DFT results

| Compound | Symmetry | lab value | Method | Atomic volume [Å³ per atom] |
|---|---|---|---|---|
| Sr3Mg7Ge4 | C2/m | - | DFT (r2SCAN) | 24.2 |
| CsNpGeI6 | C2, monoclinic | - | r²SCAN+rVV10 | 48.5 |
| Au4In2SnSb | Fmmm, orthorhombic | - | DFT (r2SCAN) | 23.0 |
| Al2Si2O5(OH)4 | Cc, monoclinic | volume = 9.67 Å³/atom (12 K, diffraction) | r²SCAN+rVV10 | 9.4 |
| Cu5Au2Ga | I4/mmm | - | DFT (r2SCAN) | 13.3 |
| Sr3Mg6Zn5 | Pmmn | - | DFT (r2SCAN) | 24.0 |
| NaYB12 | Fm-3m, cubic | - | DFT (r2SCAN) | 10.0 |
| IrPtP | F-43m, cubic | - | DFT (r2SCAN) | 14.8 |
| BaEuAg2P2 | P-3m1, trigonal | - | DFT (r2SCAN) | 24.1 |
| Sr2CePaP4 | P2/m, monoclinic | - | r²SCAN+rVV10 | 26.4 |
| Hf2Ti3Zn3 | Pmmm, orthorhombic | - | DFT (r2SCAN) | 17.1 |
| TlPuTe2 | R-3m, rhombohedral | - | r²SCAN+rVV10 | 35.6 |
| Pd2Ge | I4/mmm | - | DFT (r2SCAN) | 16.4 |
| Sc4InN2S | P-6m2, hexagonal | - | DFT (r2SCAN) | 15.8 |
| Co4InO8 | Cm, monoclinic | - | r²SCAN+U | 10.5 |
| Y2HfGe2 | P4/mbm, tetragonal | - | DFT (r2SCAN) | 22.6 |
| Cr2NiRh9 | P4/mmm | - | DFT (r2SCAN) | 13.4 |
| Fr2UF8 | I4/mmm, tetragonal | - | r²SCAN+U | 26.9 |
| AcReN2H | P4/mmm | - | DFT (r2SCAN) | 12.5 |
| LiPuCl5 | C2/c, monoclinic | - | r²SCAN+rVV10 | 28.6 |
| Ba4PdAu | C2/c, monoclinic | - | r²SCAN+rVV10 | 46.0 |
| CrNi9In2 | P4/mmm, tetragonal | - | DFT (r2SCAN) | 12.0 |
| La2PdSi | Amm2, orthorhombic | - | DFT (r2SCAN) | 26.3 |
| ScAgBi2 | P4/mmm | - | DFT (r2SCAN) | 24.5 |
| Cs2CrI2Cl2 | Cmce, orthorhombic | - | r²SCAN+U+rVV10 | 36.9 |
| C15H17NO2 | P-1, triclinic | - | r²SCAN+rVV10 | 8.5 |
| Ta4GeC2S | P-6m2, hexagonal | - | DFT (r2SCAN) | 13.9 |
| C20H18CdN8O10 | P-1, triclinic | - | r²SCAN+rVV10 | 10.3 |
| CaGd4O7 | P-1, triclinic | - | DFT (r2SCAN) | 14.9 |
| CsRbNpBr6 | P-31c, trigonal | - | r²SCAN+U | 44.0 |
| Sc5Mg24 | I-43m, cubic | - | DFT (r2SCAN) | 22.9 |
| rock-salt CsH | - | volume = 32.40 Å³/atom (diffraction) | r²SCAN+rVV10 | 31.1 |